Calculated properties

With r²SCAN, we obtain for Pt2K3RbC4 in P63mc a volume of 24 Å³ per atom.
Calculations on Ni2FeGa in Fm-3m with r²SCAN yield a volume of 12 Å³ per atom.
Experimentally, MgNaBO3 (C2/c) has a volume of 10.02 Å³/atom (295 K, diffraction). Calculations on MgNaBO3 in C2/m with r²SCAN yield a volume of 10 Å³ per atom.
Calculations on AgMnTe2 in I-42d with r²SCAN yield a volume of 31 Å³ per atom.
In experiments on HfRb2F6 (P-3m1), the volume is 17.43 Å³/atom (diffraction). Calculations on HfRb2F6 in P-3m1 with r²SCAN yield a volume of 17 Å³ per atom.
With r²SCAN, we obtain for LaAuSn in P-6m2 a volume of 26 Å³ per atom.
With r²SCAN+D4, we obtain for IrYbH7 in P-4 a volume of 10 Å³ per atom.
With r²SCAN, we obtain for Li2Co3S4 in C2/c a volume of 18 Å³ per atom.